Task: estimate the hybrid DFT (HSE06) result for Hf(Ir) in α-Li2IrO3 (space group C2/m) (1 in every 6 substituted).
Answer: calculated max. energy gap near E_F 2.139 eV and calculated E_LUMO − E_HOMO 0.000 eV
Experimentally, undoped Li2IrO3 (C2/m) has a band gap of 0.34 eV (optical conductivity onset).

Q: What does r2SCAN+SOC give for a (101)-oriented surface of AuGaSe2 (gold gallium selenide) (space group P4_2/m) (17.6-Å-thick slab) (remark: doubtful: it includes the strain energy of another functional's geometry)?
A: The surface energy per unit area is 0.26 J/m².

Q: What does hybrid DFT (HSE06) give for a neutral Ga-on-Sb antisite (site 3 of 6) in InGa5Sb6 (space group P1) (24-atom cell, from the pure elements) (remark: doubtful: it includes the strain energy of another functional's geometry)?
A: The formation energy E_f is 1.34 eV.

Q: What does BEEF-vdW give for Cs2ThI2Br4 (space group I4/mmm)?
A: The cell volume per atom is 47.4 A^3/atom.

Task: estimate the PET-MAD-S 1.6 (machine-learned potential) result for MgPb3SnS5 (space group R3m).
Answer: enthalpy of formation -0.81 eV atom⁻¹

Q: What does r2SCAN+D3(BJ) give for S substituting for Se (site 2 of 4) in NbMo3Se8 (space group P-6m2) (1 in 24)?
A: The substitutional energy is -0.38 eV.

Task: estimate the HISS result for neutral Sn(Se) in a sheet of InSnSe3 (indium tin selenide) (30 atoms per supercell).
Answer: calculated max. energy gap near E_F 1.461 eV and calculated E_LUMO − E_HOMO 1.461 eV

Q: What does MACE-MPA-0 (machine-learned potential) give for the (001) surface of Ag4Zn2Ga5 (space group C2/m) (12.6 Å film)?
A: The surface energy per unit area is 0.71 J/m².

Q: What does DFT-PBEsol give for a (100)-oriented surface of Sr2ZnPAs (space group Cmc2_1) (8.4-Å-thick slab)?
A: The surface energy per unit area is 0.92 J/m².

Q: What does DFT (r2SCAN) give for Mn4VFeGe2N2 (space group I422) (remark: doubtful)?
A: The cell volume per atom is 12.0 A^3/atom.

Q: What does r2SCAN+rVV10 give for the (100) surface of Ru2Ir3Co2 (space group C2/m) (13.0 Å film)?
A: The magnetization M is 0.58 μ_B/atom.

Task: estimate the hybrid DFT (HSE06) result for the (110) surface of ZnInSn (space group F-43m) (18.6 Å film).
Answer: calculated E_gap 0.00 eV

Q: What does optB88-vdW give for Sr3Pd4Bi2Sb2 (strontium palladium bismuth antimonide) (space group P-3m1) (remark: doubtful: it includes the strain energy of another functional's geometry)?
A: The enthalpy of formation is -0.73 eV atom⁻¹.

Q: What does DFT-PBEsol give for the (100) surface of TiMoCu (space group P4/nmm) (7.8 Å film)?
A: The surface energy per unit area is 2.79 J/m².

Q: What does DFT-PBEsol give for intermetallic Nb2Ru3In (space group P4/mmm)?
A: The enthalpy of formation is -0.23 eV atom⁻¹.

Q: What does DFT (r2SCAN) give for a (110)-oriented surface of intermetallic ZrNiCuAl (space group F-43m) (8.6-Å-thick slab)?
A: The surface energy per unit area is 1.88 J/m².